Computed values

MnFeGa [I4mm] was studied in r²SCAN (remark: doubtful: it relaxed to a cell whose proportions differ from the given one's by over 8%), where its E_form equals -0.1 eV atom⁻¹. Ti₂ZrMoS₈ [C2/m, No. 12] was studied in PET-OMat-S (machine-learned potential) (remark: doubtful: it includes the strain energy of another functional's geometry), where its E_form equals -1.1 eV atom⁻¹. When BaZrO3 (Pm-3m) is measured, the formation enthalpy is -1780 kJ/mol (298 K, Barin's thermochemical tables). Within r²SCAN, BaZrO₃ [I4/mcm, No. 140] is found to have an E_form of -3.7 eV atom⁻¹. Within r²SCAN, Ba₄Se₃Te [I4/mmm, No. 139] is found to have an E_form of -2.3 eV atom⁻¹.